crystal & symmetry & case & measured & method & remark & result \\
\hline
ordered Mg$_{0.25}$Zn$_{0.75}$Te & P$\bar{4}$3m, #215 & - & Mg0.25Zn0.75Te (alloy, F-43m): band gap 2.4 eV (UV-vis-NIR transmittance) & evGW0@r2SCAN & - & calculated VBM–CBM gap 2.70 eV \\
In$_3$Cr$_2$NiO$_6$ & C2/m, #12 & - & - & r²SCAN & not the ground state & mass density 6.687 g/cm³; mean distance to the closest neighbouring atom 2.044 Å; a-axis lattice constant 5.179 Å; cell length b 8.962 Å; unit-cell edge length c 6.677 Å; interaxial angle β in the conventional cell 104.9 degrees \\
Ru$_2$CuAl$_3$ & Cmmm, #65 & P = 7.5 GPa & - & r²SCAN & - & a-axis lattice constant 4.077 Å; cell length b 12.33 Å; unit-cell edge length c 3.018 Å; mass density 7.590 g/cm³; mean distance to the closest neighbouring atom 2.508 Å; shortest bond length from Al to its first coordination sphere 2.475 Å \\
Sr$_2$BaPbS$_4$ & P2/m, #10 & - & - & PBEsol & - & calculated VBM–CBM gap 2.23 eV \\
NaLuRuH$_6$ & F$\bar{4}$3m, #216 & +6.75% shear, axes [110] and [001] & - & HSE06 & - & calculated VBM–CBM gap 4.01 eV \\
hR24-WB$_3$ & - & - & - & PET-OMAD-S (machine-learned potential) & - & average volume per atom 9.1 Å³/atom \\
Hf$_2$ZrN$_2$ & R$\bar{3}$m, #166 & - & - & optB86b-vdW & - & calculated VBM–CBM gap 0.00 eV \\
GeSi$_5$ & P3m1, #156 & - & - & r²SCAN & - & a-axis lattice constant 3.871 Å; unit-cell edge length c 9.477 Å; mass density 2.877 g/cm³; mean distance to the closest neighbouring atom 2.360 Å; shortest bond length from Si to its first coordination sphere 2.349 Å; distance from Si to its farthest first-shell neighbor 2.403 Å \\
LaInF$_6$ & R$\bar{3}$, #148 & - & - & r²SCAN & - & ε$_s$ 6.0 \\
Ca2Cd3Se4Te & Cm & - & - & r²SCAN & - & average distance from Ca to its 6 nearest neighbors 2.986 Å; average distance from Cd to its 6 nearest neighbors 2.918 Å \\
TaW$_3$Ag$_2$ & Cmmm, #65 & - & - & PET-OMat-S (machine-learned potential) & without LO-TO splitting & ω$_{max}$(Γ) 197 cm⁻¹ \\
FeBi$_2$ & Pnnm, #58 & - & - & optB88-vdW & - & net magnetic moment μ 0.59 μB/atom \\